Simulation summary

Q: What does PET-OMat-S (machine-learned potential) give for L12 ZnPt3 (space group Pm-3m)?
A: The volume is 15 Å³/atom.
In the lab, it shows a volume of 14.75 Å³/atom (diffraction).

Task: estimate the PBEsol result for Pt6AuIn (space group P4/mmm).
Answer: density of states within about 0.4 eV of the Fermi level 0.854 states/eV per atom